Calculated properties

According to B3LYP+SOC, paraelectric BaAl$_{2}$O$_{4}$ (-1.5% strain applied along the [1-100] axis) has a calculated direct gap E$_{g}$,dir of 6.066 eV, a strain energy E$_{s}$ of 1.283 meV per atom and a σ (uniaxial, tension positive) of -1.802 GPa. In experiments on BaAl2O4 (P63), the optical gap is 6.5 eV (roughly, at 10 K, by ultraviolet excitation spectroscopy, on a powder). According to GLLB-SC, β-GaSe [P63/mmc] (-0.75% uniaxial strain along [1-100]) has a calculated direct gap E$_{g}$,dir of 1.873 eV. In experiments on unstrained GaSe (P63/mmc), the smallest direct gap is 1.97 eV (powder, diffuse reflectance). According to DFT-HSE06, BaSiP$_{2}$O$_{8}$ [C2/m] (-3% strain applied along the [010] axis) has a calculated direct gap E$_{g}$,dir of 7.334 eV. At the DFT-HSE06 level, AlIn$_{3}$Ge$_{2}$S$_{2}$ [C2] shows a calculated direct gap E$_{g}$,dir of 1.039 eV. At the DD-RSH-CAM level, Na$_{3}$Ca$_{3}$P$_{2}$Sb [P-62m] shows a calculated direct gap E$_{g}$,dir of 1.448 eV. According to DFT-HSE06, HfRhAs [F-43m] (in the unit cell of TiRhAs) has a calculated direct gap E$_{g}$,dir of 1.842 eV. At the HSE06+D3 level, XeF$_{2}$ [I4/mmm] (under 4 GPa) shows a calculated direct gap E$_{g}$,dir of 4.126 eV. According to r2SCAN+SOC, BaCaBeSb$_{2}$ [Cmc2$_{1}$] (under 2 GPa) has a calculated direct gap E$_{g}$,dir of 0.454 eV. According to DFT-HSE06, NaYSeTe [I2$_{1}$2$_{1}$2$_{1}$] has a calculated direct gap E$_{g}$,dir of 2.881 eV. At the HISS level, Mg3Zn2Se5 [I-4m2] (+3% uniaxial strain along [110], other dimensions held) shows a calculated direct gap E$_{g}$,dir of 3.262 eV. At the DFT-HSE06 level, CuAlGaS$_{3}$Br [Cm] (+3% shear deformation between [001] and [010]) shows a calculated direct gap E$_{g}$,dir of 2.485 eV. According to DFT-HSE06, Na2AgAsSe4 [I-4] has a calculated direct gap E$_{g}$,dir of 1.623 eV and a direction-averaged hole mass m$_{h}$ (harmonic mean) of 1.121 m_0.